First-principles data

Calculations on SrSnSe2 in R-3m with BEEF-vdW yield a softest optical mode frequency at q = 0 (negative if unstable) of 30.67 cm-1.
With DFT-PBEsol, we obtain for orthorhombic TiGeO4 in Pmn2_1 (remark: without LO-TO splitting) a top zone-centre optical mode of 805 cm-1.
Calculations on orthorhombic NbMo2 in Cmcm (at 2 GPa) with hybrid DFT (HSE06) (remark: without LO-TO splitting) yield a top zone-centre optical mode of 275 cm-1.
With MACE-MPA-0 (machine-learned potential), we obtain for cubic BaSrScSbO6 in F-43m a bulk modulus K of 140 GPa.
With DFT (r2SCAN), we obtain for tetragonal AuMgCu2 in P4/mmm a room-temperature resistivity of 4.2 μΩ-cm.
With DFT (LDA), we obtain for hexagonal TiAlB4 in P6/mmm (2 + 2 superlattice) a cell volume per atom of 8.2 Å³/atom.
With PET-OMAD-S (machine-learned potential), we obtain for tetragonal W2SnP in P4mm (remark: without LO-TO splitting) a top zone-centre optical mode of 341 cm-1.
Calculations on monoclinic Rb2KNaPt2C4 in Cm with DFT (r2SCAN) yield an average bond length from K to its 12 closest atoms of 3.434 angstrom and an average bond length from Na to its 12 closest atoms of 3.452 angstrom.
With DFT (r2SCAN), we obtain for tetragonal LaFe2Si2 in I4/mmm a density of electronic states g(E) within roughly 0.2 eV on either side of the Fermi level of 0.587 states/eV per atom.
With SCAN+rVV10, we obtain for CuInTe2 in I-42d (-2% uniaxial strain along [100]) a cell volume per atom of 29.4 Å³/atom. When unstrained CuInTe2 (I-42d) is measured, the volume is 29.33 Å³/atom (diffraction).
Calculations on hexagonal vanadium(IV) sulfide in P6_3mc with r²SCAN+D3(BJ) (remark: not the ground state; doubtful) yield a cell volume per atom of 17.0 Å³/atom.
With AM05, we obtain for orthorhombic CrRh5 in Cmmm a magnetization M of 0.11 μB/atom.